First-principles data

- ScYRb₂S₄ (P-3m1, No. 164): MS-PBEl volume 27 Å³/atom
- argutite (germanium(IV) oxide): rigid-ion Morse (force field) volume 9 Å³/atom [measured: volume 9.23 Å³/atom (diffraction)]